Simulation summary

| formula | space group | case | method | remark | result | expt. |
|---|---|---|---|---|---|---|
| RuPt3Ni4Si8 | Pm | - | DFT (r2SCAN) | - | DOS within ~0.4 eV of EF 0.276 states/eV per atom | - |
| Li2Te | Fm-3m | under 4 GPa | GW (G0W0 from PBE) | - | calculated Eg 3.42 eV | - |
| rock-salt LuS | Fm-3m | - | PBE+D3 | - | formation energy per atom -2.02 eV per atom | formation enthalpy = -416.6 kJ/mol (powder, 298 K, Knudsen effusion mass spectrometry with Gibbs-Duhem integration) |
| BiFeO3 | R3c | biaxial ε∥ = -1.5%, (0001) plane | DFT (PBEsol) | not the ground state | lattice constant a 5.372 angstrom; c 13.59 angstrom; ρ 9.178 g/cm3; ⟨dNN⟩ 2.014 angstrom; shortest Fe nearest-neighbour distance 1.927 angstrom; longest Fe–neighbour distance in the first coordination sphere 1.967 angstrom | unstrained BiFeO3 (R3c): density = 8.37 g/cm³; unstrained BiFeO3 (rhombohedral R3c): a = 5.58, c = 13.874 Å (powder, XRD Rietveld) |
| InAl3O6 | R3 | on the lattice of GaAl3O6 | DFT (PBE) | - | ⟨dNN⟩ 1.869 angstrom; average In-site bond length (6 nearest neighbors) 2.154 angstrom | - |
| YIn5N6 | P2/m | - | PET-OMAD-S (machine-learned potential) | - | Voigt–Reuss–Hill shear modulus 91.49 GPa; E_VRH 230.7 GPa; Poisson's ratio (Voigt–Reuss–Hill average) 0.261; polycrystalline longitudinal sound velocity 5.931 km s⁻¹; transverse sound velocity vt of the polycrystalline aggregate 3.375 km s⁻¹; ΘD (elastic) 476.6 K | - |
| CoFe | Pm-3m | - | DFT (PBE) | doubtful: it includes the strain energy of another functional's geometry | energy relative to the Cmmm phase -50.51 meV/atom | - |
| La2NP | R-3m | +1% biaxial strain in the (0001) plane, other dimensions held | PET-OMAD-S (machine-learned potential) | - | minimum optical phonon frequency ω_min at the Γ point (imaginary modes negative) -91.86 cm⁻¹ | - |